First-principles data

[HSE06] LaLu3O6 [#8]: bulk modulus K = 138 GPa
[r2SCAN] CoPtCu [#107], (100) face, 10.6 Å film (remark: doubtful: it includes the strain energy of another functional's geometry): surface energy σ = 2.05 J m-2
[HSE06] Ca4BiTe2I [#139], point defect Si_Bi, 1 in 4 (remark: doubtful: it includes the strain energy of another functional's geometry): substitutional energy = 2.23 eV
[LDA] Mn2Ag2AsS6 [#12], (110) face, 5.1 Å film (remark: not the ground state): DOS within ~0.2 eV of E_F = 0.476 states/eV per atom, spin polarization near the Fermi level = 96.71 %, maximum local spin moment = 3.733 μ_B
[PBEsol] CoAs2O6 [#162] (remark: not the ground state): maximum local spin moment = 2.591 μ_B [observed: ordered moment 2.66 μB (for Co, low-temperature neutron powder diffraction)]
[PBEsol] In3Ga4PAs6 [#160], neutral point defect V_As (site 6 of 6), 42-atom cell, from the pure elements (remark: doubtful: it relaxed to a cell whose proportions differ from the given one's by over 8%): defect formation enthalpy ΔH_f = 2.03 eV
[r2SCAN] La8P3NS3 [#166], point defect Se_P, 1 in 6: lattice parameter along the a axis = 8.381 Å, c-axis length = 20.36 Å, mean dopant–neighbour distance over the 6 closest atoms = 3.018 Å, ΔV/V (per-atom volumes) = 0.228 %
[r2SCAN] V4SO7 [#44], middle pair: DOS within ~0.4 eV of E_F = 0.230 states/eV per atom, spin polarization near the Fermi level = 98.88 %, total magnetic moment per cell = 8 μ_B, maximum local spin moment = 1.176 μ_B, binding energy E_b of the defect pair (negative for attraction) = -0.664 eV
[MACE-MPA-0 (machine-learned potential)] RhPt2Ni5 [#139]: second-order elastic constant C44 = 126.5 GPa, maximum phonon frequency at Γ (simulation cell) = 252.7 cm-1, ν_H = 0.309, polycrystalline longitudinal elastic wave velocity v_l = 5.209 km/s, speed of sound (shear waves, polycrystal) = 2.739 km/s, Debye characteristic temperature from elastic data = 390.7 K
[r2SCAN] Pd2AgCu3 [#123], (101) face, 5.7 Å film: avg. NN distance r_NN = 2.560 Å, height difference between the highest and lowest nuclei in the film = 4.341 Å, closest atom–atom distance = 2.488 Å
[r2SCAN] LiNbO3-type ZnGeO3 [R3c], Rh substituting for Ge, 1 in 8: lattice parameter along the a axis = 5.034 Å, c-axis length = 13.12 Å, mean dopant–neighbour distance over the 6 closest atoms = 1.993 Å, ΔV/V (per-atom volumes) = 1.258 %
[r2SCAN+rVV10] Ru2CoNi2Al5 [#123], point defect Ir_Ru, 1 in 8 (remark: doubtful: it includes the strain energy of another functional's geometry): substitutional energy = -0.82 eV